* HfGeO4 (space group I41/a), -1.2% biaxial strain in the (001) plane: r2SCAN meta-GGA total energy per atom referenced to zero strain 4.765 meV per atom, half-trace of the in-plane stress tensor (compression negative) -6.245 GPa
* AlGa<sub>2</sub>InAs<sub>4</sub> (space group Pmm2), +1.6% biaxial strain in the (100) plane: SevenNet-0 (machine-learned potential) total energy per atom referenced to zero strain 3.897 meV per atom, half-trace of the in-plane stress tensor (compression negative) 1.535 GPa
* Sn<sub>2</sub>VTiO<sub>8</sub> (space group Immm): DFT-LDA maximum spin magnetic moment on a single atom 1.064 μB
* SnSi<sub>7</sub> (space group Amm2): r2SCAN meta-GGA Hill shear modulus 60.00 GPa, Hill-averaged Young's modulus 146.2 GPa, polycrystalline Poisson's ratio ν (Hill average) 0.218, hardness (Vickers, empirical estimate) 9.061 GPa, polycrystalline longitudinal sound velocity 7.434 km/s
* Cu<sub>8</sub>RhNi (space group P2/m): HSE06 hybrid DFT calculated band gap 0.0 eV
* In3AlPAs3 (space group R3m), +3% uniaxial strain along [1-100]: BLYP (remark: doubtful: the gap is so narrow that the bands may be crossed or inverted) calculated band gap 0.0 eV
* A15 HgTi<sub>3</sub>: HISS cell volume per atom 17 Å³ per atom; vs expt.: volume = 17.44 Å³/atom (diffraction)
* VTiGe (space group Ima2): r2SCAN+D3(BJ) density of states N(E) averaged over approximately E<sub>F</sub> ± 0.2 eV 0.731 states/eV per atom